Within SOGGA, TaNi2 (#139) is found to have an atomic volume of 12.7 Å³ per atom. As measured, TaNi2 (I4/mmm) has a volume of 13.23 Å³/atom (diffraction).